According to GW (G0W0 from r2SCAN), V2O5 [P4/nmm] has a theoretical E_gap of 2.84 eV. Experiment gives V2O5 (Pmmn) a band gap of 2.17 eV.
At the r2SCAN level, Tl2Sb2O(PO4)2 [Pbcn] shows a theoretical E_gap of 3.43 eV.
According to HSE06 with spin-orbit coupling, Rb6BaPb8O12 [R3] has a theoretical E_gap of 2.02 eV.
At the HSE06 level, AlSiCN [R3m] shows a theoretical E_gap of 2.72 eV.
According to HSE06, TaOBr2 [C2/m] has a theoretical E_gap of 0.00 eV.
According to HSE06, spinel CaY2S4 has a theoretical E_gap of 3.53 eV.
According to HSE06, PHF4 [Pbcm] has a theoretical E_gap of 9.62 eV.
According to HSE06, Y3InTe6 [R3] has a theoretical E_gap of 1.04 eV.
At the HSE06 level, CaB6O4N4 [C2/c] shows a theoretical E_gap of 6.07 eV.
According to HSE06, Sr2BeSi2O7 [P-421m] has a theoretical E_gap of 6.80 eV.
According to GW (G0W0 from r2SCAN), cubic CdIn2S4 (start: r²SCAN) has a theoretical E_gap of 2.37 eV. In the lab, it shows a band gap of 2.3 eV (spinel).
According to HSE06, K2PrSbS4 [P21] (remark: 4f levels left out) has a theoretical E_gap of 1.84 eV.
According to HSE06, InSiAsO6 [P2/m] has a theoretical E_gap of 4.41 eV.
According to r2SCAN, Mn2CoB2 [Cmmm] has a theoretical E_gap of 0.00 eV.
According to r2SCAN, KSnS2 [R-3m] has a theoretical E_gap of 0.00 eV.
At the optB88-vdW level, SnBi3Sb6 [R3m] shows a theoretical E_gap of 0.00 eV.
At the HSE06 level, Be2SnAs6 [C2/m] shows a theoretical E_gap of 0.49 eV.
At the DD-RSH-CAM level, K6MgCl8 [I4/mmm] shows a theoretical E_gap of 8.47 eV.
According to r2SCAN, Mg2HfB6 [P6/mmm] has a theoretical E_gap of 0.00 eV.
According to an optimally tuned hybrid, Mg6(NO3)(OH)7F4 [P21] has a theoretical E_gap of 7.56 eV.
According to r2SCAN, YbB2 [P6/mmm] has a theoretical E_gap of 0.00 eV.
According to HSE06, YAgTe2 [P-421m] has a theoretical E_gap of 1.44 eV.
At the HSE06 level, YAlH6 [R-3m] shows a theoretical E_gap of 3.07 eV.
According to r2SCAN, Na2InIrS4 [R-3m] has a theoretical E_gap of 1.56 eV.
At the HSE06 level, HfSe2S [P21/m] shows a theoretical E_gap of 0.73 eV.
According to HSE06, ordered In0.75Ga0.25N [I-42m] has a theoretical E_gap of 0.93 eV.
At the r2SCANh level, LiCu5Ta2Te8 [P-4m2] shows a theoretical E_gap of 1.35 eV.
At the r2SCAN+U level, SmBiV2W2O12 [Pc] (remark: 4f levels left out) shows a theoretical E_gap of 1.19 eV.
According to HSE06, Al2SnO5 [Pbam] has a theoretical E_gap of 3.66 eV.
At the HSE06+D3 level, BF3 [Cmcm] shows a theoretical E_gap of 10.34 eV.
At the r2SCANh level, CdSe [Fm-3m] shows a theoretical E_gap of 0.52 eV. In the lab, CdSe (phase not stated) shows a band gap of 1.74 eV (direct, approximate).
At the HSE06 level, MgSnN2 [Pbam] shows a theoretical E_gap of 2.03 eV. As measured, MgSnN2 (alloy, Fm-3m) has a band gap of 2.3 eV.